Task: estimate the PBE result for TiNiSi-type LaPtSn [Pnma].
Answer: theoretical electronic band gap 0.00 eV

Task: estimate the r2SCAN result for LiBF4 [R3].
Answer: compression modulus 8 GPa

Q: What does r2SCAN give for B2 FeCo [Pm-3m]?
A: The magnetic moment is 2.41 μB per atom.
Experiment gives it a saturation moment per atom of 2.42 μB (ordered alloy).

Q: What does r2SCAN give for CdRh₂Se₄ [Fd3̄m]?
A: The compression modulus is 91 GPa.

Task: estimate the PBEsol result for KAg₂F₇ [C2].
Answer: cell volume per atom 16.4 Å3/atom

Task: estimate the r2SCAN result for barium monoferrite (BaFe₂S₄).
Answer: compression modulus 31 GPa

Q: What does r2SCAN+rVV10 give for HfS₂Br₂ [C2/m]?
A: The magnetic moment is 0.00 μB per atom.

Q: What does r2SCAN+U give for pyrochlore Tl₂Mn₂O₇?
A: The maximum local magnetic moment is 2.70 μB, the magnetization is 0.57 T and the ferromagnetic stabilization energy relative to the lowest competing magnetic order is 19 meV per magnetic atom.
Measurements on it find an ordered moment of 2.907 μB (for Mn, neutron powder diffraction) and a saturation magnetisation of 0.4 T.